Crystal	Space group	Case	Functional	Volume per atom [Å³ per atom]	lab value
orthorhombic W$_2$Ru$_5$Ni	Amm2	-	DFT-PBEsol	13.5	-
Al3Te2Se2	C2/m	-	DFT-r2SCAN	23.7	-
tetragonal Tl$_2$MnGeTe$_4$	I$\bar{4}$2m	-	DFT-PBEsol	29.4	volume 30.70 Å³/atom (175 K, diffraction)
orthorhombic Pt$_2$NiCu$_9$	Cmmm	(001) biaxial strain, ε = +4.5%	EAM (force field)	12.0	-
orthorhombic Ir$_3$Cu$_2$Zn$_3$	Immm	-	DFT-PBEsol	13.0	-
Os4Pt5	I4/mmm	-	DFT-HSE06	14.6	-
orthorhombic MgRuAl	Amm2	-	r2SCAN+D3(BJ)-ATM	14.7	-
tetragonal Ta$_2$Ru$_4$CoNi	P4/mmm	-2% strain applied along the [001] axis	mBEEF	13.3	-